{"formula": "GaAl2N3", "sg": "P3m1", "case": "+1% biaxial strain in the (0001) plane", "lab value": "GaAl2N3 (alloy, P63mc): band gap 4.87 eV (film, optical transmittance and reflectance)", "xc": "GGA-PBEsol", "calculated band gap Eg [eV]": 2.86}
{"formula": "tetragonal ordered InP₀.₂As₀.₈", "sg": "No. 119", "case": "biaxial ε∥ = +1.2%, (001) plane", "xc": "TPSSh", "calculated band gap Eg [eV]": 0.18}
{"formula": "HfZrAu2", "sg": "P4mm", "xc": "HSE06 hybrid DFT", "calculated band gap Eg [eV]": 0.00}
{"formula": "wurtzite BeO", "sg": "P63mc", "lab value": "band gap 10.6 eV (wurtzite)", "xc": "HSE06 hybrid DFT", "calculated band gap Eg [eV]": 9.53}
{"formula": "tetragonal YZrIr₂Al", "sg": "No. 119", "case": "uniaxial strain ε = -2.4% along [001]", "xc": "HSE06 hybrid DFT", "calculated band gap Eg [eV]": 0.00}
{"formula": "monoclinic IrAgCu₃", "sg": "No. 8", "case": "biaxial ε∥ = +3.6%, (001) plane", "xc": "HSE06 hybrid DFT", "calculated band gap Eg [eV]": 0.00}
{"formula": "tetragonal HfSc₃Ta₄Ga₄", "sg": "No. 107", "case": "uniaxial strain ε = -4.5% along [100]", "xc": "HSE06 hybrid DFT", "calculated band gap Eg [eV]": 0.00}
{"formula": "trigonal Rb₂KAlF₆", "sg": "No. 164", "xc": "DD-r2SCANH+SOC", "calculated band gap Eg [eV]": 11.96}